DFT results

At the r2SCAN meta-GGA level, Sc2CS in P6_3/mmc, No. 194 shows a volume of 15.4 Å³/atom.
As measured, Sn2P2Se6 (Pc) has a band gap of 2.0 eV (77 K). According to HSE06 hybrid DFT, tin selenohypodiphosphate in R-3, No. 148 has a calculated band gap of 1.47 eV.